C6H22N4O16P4Zn4 (P-1): calculated and measured properties

### Volume
| source | value | notes |
|---|---|---|
| r2SCAN+rVV10 | 8.58 Å³/atom | calculated |
| expt. | 8.89 Å³/atom | 293 K, diffraction |